Simulation summary

Formula  Space group  System  Functional  Remark  Result  experiment
CdF2  -  sheet, +3.2% uniaxial strain along a shortest lattice vector, other dimensions held  HSEsol  -  computed smallest direct gap 5.771 eV  -
TiSiC2  P3m1  -  HSE  -  computed band gap 1.87 eV  -
PtPd  Fd-3m  -  GGA-PBE  -  volume 15.4 Å³ per atom  -
Li2NbSe2  Fmm2  -  MS2  -  density of states within about 0.4 eV of the Fermi level 0.638 states/eV per atom  -
ordered W0.6Mo0.4Si2  C2/m  -  SevenNet-0 (machine-learned potential)  -  lowest optical phonon at the zone centre (negative if imaginary) 66.28 cm⁻¹  -
ordered W0.5Mo0.5O3  Pmma  -  GGA-PBEsol  -  lattice constant a 5.365 Å; lattice constant b 3.794 Å; lattice constant c 10.73 Å; density 5.713 g/cm³; mean distance to the nearest neighbour 1.896 Å  -
W5Mo2C7  Cm  +3.6% axial strain along [001] at fixed cross-section  r²SCAN  -  mean distance to the nearest neighbour 2.196 Å; shortest distance from C to its first shell of neighbours 2.192 Å; longest distance from C to its first shell of neighbours 2.289 Å  -
SnPtS4  P-3m1  -  PBE+D3(BJ)  -  energy of formation -0.48 eV per atom  -
PdCo  P-3m1  biaxial ε∥ = -2%, (0001) plane  MEAM (force field)  not the ground state  volume 12.7 Å³ per atom  -
NaLiH2  P4/mmm  +1% biaxial strain in the (001) plane  PBE+D3(BJ)  -  hole mass (harmonic mean over directions) 0.681 m_e; energy relative to the unstrained cell 0.441 meV/atom; mean in-plane stress, positive in tension 0.722 GPa  -
Cs2AuInBr6  Fm-3m  constrained to the Cs2AgInBr6 lattice  HSE06+D3(BJ)  -  computed band gap 0.00 eV  -
LuInGaAlO6  Cm  +2.4% uniaxial strain along [010]  GGA-PBE  -  volume 12.0 Å³ per atom  -
TlIn  R-3m  -  GGA-PBEsol  -  energy of formation 0.02 eV per atom  -
3C-SiC  F-43m  +2% uniaxial strain along [001]  GGA-PBEsol  -  volume 10.6 Å³ per atom  unstrained SiC (F-43m): volume 10.35 Å³/atom (diffraction)
YSc2AlN4  I4/mmm  -  PET-OMAD-S (machine-learned potential)  -  shear modulus (Hill average) 134.3 GPa; Young's modulus (Hill average) 327.9 GPa; elastic constant C11 352.1 GPa; elastic constant C12 87.11 GPa; elastic constant C13 114.0 GPa; elastic constant C33 439.3 GPa  -
LaSiGeTaO8  I-4m2  -  GGA-PBEsol  doubtful  hole mass (harmonic mean over directions) 0.986 m_e  -
Mg  C2/m  -  EAM (force field)  -  elastic Debye temperature 379.5 K  Mg (hcp, P63/mmc): Debye temperature 330 K (298 K, calorimetric)
GdGaOSe2  Pca21  -  PBE+U  -  energy of formation -2.08 eV per atom  -
6H-ZnS  P63mc  started as P63mc (form 2)  optB88-vdW  -  computed smallest direct gap 1.984 eV  band gap 3.84 eV (6H)
4H-Ge  P63/mmc  -1.2% biaxial strain in the (0001) plane  Tersoff (force field)  -  lowest optical phonon at the zone centre (negative if imaginary) 76.98 cm⁻¹  -
ordered Ge0.5Si0.5O2  Cmmm  ε_biax = +2.4% in the (001) plane, all other strains zero  PBE+SOC  -  computed band gap 2.57 eV  -
In5AlSbPAs4  Pm  -  GGA-PBEsol  -  volume 28.2 Å³ per atom  -
B2 PtMn  Pm-3m  -  GGA-PBEsol  not the ground state  net moment 2.19 μB per atom  -
ordered Sc0.5Ga0.5N  P4/mmm  -  GGA-PBE  -  bulk modulus 192 GPa  -